Calculated properties

With DFT-PBEsol, we obtain for FrNiH (francium nickel hydride) (Cmcm) a Θ_D (elastic) of 123.5 K.
Calculations on Lu2InBiO6 (lutetium indium bismuth oxide) (R3) with DFT-r2SCAN (remark: doubtful: two programs disagree under PBEsol) yield a c-axis length of 15.00 Å.
Calculations on BaSr8As6 (barium strontium arsenide) (R-3) with DFT-PBEsol yield an elastic stiffness constant C13 of 29.06 GPa, an elastic stiffness constant C33 of 30.95 GPa, an elastic stiffness constant C44 of 28.48 GPa, a VRH Poisson's ratio of 0.288, an isotropic aggregate V_P of 3.585 km s⁻¹ and an isotropic aggregate V_S of 1.956 km s⁻¹.
With HSEsol+SOC, we obtain for ordered MgTe0.25Se0.75 (Pm-3m) a computed E_gap of 1.78 eV.
Calculations on Ba2MgBi2 intermetallic (Cmc2_1) with DFT-HSE06 yield a computed direct band gap of 0.913 eV.
With PET-OMAD-S (machine-learned potential), we obtain for Al2Ga3Sb2As3 (Cm) a polycrystalline shear modulus in the Voigt-Reuss-Hill approximation of 33.49 GPa, a Young's modulus (Voigt–Reuss–Hill average) of 84.20 GPa, a maximum zone-centre phonon frequency ω_max of the modelled cell of 343.5 cm⁻¹, an E_mix (ref. Al5Sb2As3 and Ga5Sb2As3, both Cm) of -5.726 meV per atom, a VRH Poisson's ratio of 0.257 and an empirically estimated Vickers hardness of 5.057 GPa.
Calculations on ordered Sn0.75Ge0.25S0.5Se1.5 (P3m1) (-2.4% uniaxial strain along [1-100]) with r²SCAN+D3(BJ)-ATM (remark: doubtful: the gap is so narrow that the bands may be crossed or inverted) yield a computed E_gap of 0.04 eV.
With DFT-r2SCAN, we obtain for GaAl3N4 (I-42m) a computed E_gap of 3.97 eV. Experimentally, Al0.75Ga0.25N (alloy, wurtzite, P63mc) has a band gap of 5.25 eV (film, 300 K, deep-UV photoluminescence).